Computed values

Within r²SCAN+U, AgCu5Ge5BO18 (P1) is found to have a computed E_gap of 0.95 eV.

In6Sb2As3P (P1) was studied in r²SCAN+rVV10, where its magnetization M equals 0.00 Bohr magnetons per atom.

Within r2SCAN, Be4TaN4 (P63/mmc) is found to have an elastic shear modulus of 139 GPa and a Young's modulus E of 349 GPa.

Within r2SCAN, a H(i) center in Mo4TaHf3C8 (P6_3/mmc) is found to have a binding energy of a single interstitial H atom of -1.94 eV, an effective volume of one added hydrogen atom of 2.6 Å³ and a ΔM_tot of the cell on adding one H atom of 0.00 Bohr magnetons.

Within r²SCAN+rVV10, CdHgCuTe3 (C2/m) is found to have an E_form of -0.15 eV per atom.

Ti5Sc2CuO14 (P-1) was studied in r²SCAN+U, where its B_0 equals 165 GPa.

Within r2SCAN, an ordered NaGa0.5Al0.5S2(110) slab (I-42m) (remark: may be polar) is found to have a surface energy γ of 1.16 J/m².

AlSiAsO6 (P42nm) was studied in r2SCAN, where its B_0 equals 265 GPa.

Within r2SCAN, a Cu5Li2Na3O6F2(001) slab (P2_1/m) (slab: large) is found to have an E_ad of O using r²SCAN of 3.71 eV, an energy of adsorption of OOH (r²SCAN meta-GGA) of 4.10 eV and a r2SCAN adsorption energy of O relative to that of OOH of -0.39 eV.

ErMgAg (P-62m) was studied in r2SCAN, where its B_0 equals 65 GPa.

Be3Mo4B5 (P6_3/mmc) was studied in LDA, where its mean atomic volume equals 8.8 Å^3/atom.

ZnMoN2 (P63mc) was studied in r2SCAN, where its E_form equals -0.43 eV per atom.

an In2ZnSe2S2(100) slab (F-43m) was studied in r2SCAN (remark: may be polar), where its surface energy γ equals 0.48 J/m².

Within r²SCAN+rVV10, In25Se24 (Cm) is found to have an elongation of the Wulff shape of 1.03, an ECS flatness of 3.96, an area fraction of the dominant facet family in the Wulff shape of 58 %, an average surface energy of the equilibrium crystal shape of 0.28 J/m², a formation energy ΔE_f for a 5 nm crystallite of -0.496 eV per atom and an ECS sphericity of 0.69.

Within HSE06, orthorhombic germanium monosulfide (Pnma) is found to have a computed direct band gap of 1.61 eV and a bandgap calculated with spin–orbit coupling (SOC) of 1.05 eV. As measured, it has a smallest direct gap of 1.59 eV (single crystal, 295 K, photoreflectance) and a band gap of 1.69 eV (orthorhombic layered, 80 K, optical absorption).

Within r2SCAN, BiTlO3 (Pna2_1) is found to have a B_0 of 75 GPa.

Within PBEsol, breithauptite (NiSb) (P63/mmc) is found to have an E_form of -0.31 eV per atom. In the lab, NiSb (P63/mmc) shows a formation enthalpy of -70.6 kJ/mol (give or take 0.019, at 298 K, by direct synthesis calorimetry).

Within r2SCAN, CuIrNi4NbTe2 (C2/m) is found to have a mean atomic volume of 15.5 Å^3/atom.

Within r2SCAN, an OsSc2(100) slab (Pnma) is found to have a surface energy γ of 1.42 J/m².

CdAg2GeS4 (Pna2_1) was studied in r²SCAN+rVV10, where its mean atomic volume equals 22.7 Å^3/atom.

Within r2SCAN, Al4NiCoLaCa (P2_1/m) is found to have a D_calc of 4.44 g/cm^3, a formation energy with respect to competing phases of 49 meV/atom, a cohesive energy of the solid of 4.19 eV per atom and a Fermi-level density of states of 0.50 per eV per atom.

a Pd3Lu4(107) slab (I4/mmm) was studied in r²SCAN+rVV10, where its surface energy γ equals 1.37 J/m².

β-indium iodate was studied in r2SCAN, where its mean atomic volume equals 15.3 Å^3/atom. Measurements on it find a volume of 14.97 Å³/atom (293 K, diffraction).

Within r2SCAN, Pt4SmB (P6/mmm) is found to have a D_calc of 15.98 g/cm^3, a formation energy with respect to competing phases of 18 meV/atom and a Fermi-level density of states of 0.29 per eV per atom.

a V3Cr2Sc3Co4O16(001) slab (P2) was studied in r2SCAN, where its surface energy γ equals 1.30 J/m².

a GaBeHgCuTe4(100) slab (I-4) was studied in r²SCAN+rVV10, where its surface energy γ equals 0.54 J/m².

TiZnCuKS4 (Ama2) was studied in r2SCAN, where its D_calc equals 3.01 g/cm^3, its formation energy with respect to competing phases equals 51 meV/atom and its cohesive energy of the solid equals 4.02 eV per atom.

Within r2SCAN, ordered CuIn0.25Ga2.75As2S2 (P-4m2) is found to have a mean atomic volume of 21.0 Å^3/atom.

Within r²SCAN+U, Ga3FeO6 (Ia-3) is found to have a D_calc of 5.94 g/cm^3 and a formation energy with respect to competing phases of 52 meV/atom.

Within r2SCAN, Hf2ScBi6Rb7O18 (P-31m) is found to have an elastic shear modulus of 19 GPa and a Young's modulus E of 48 GPa.

Within r2SCAN, La4K2O4Te3 (I4/mmm) is found to have an E_form of -2.76 eV per atom.

Within the study of a defect (r²SCAN+rVV10, against HSE06's band edges, with one trapped carrier's self-interaction removed), Mg on Al's site in BeAl6As4Se4 (F-43m) is found to have a ΔH_f of the defect at E_F = E_VBM + E_g/2 in its most favorable growth limit of 0.95 eV.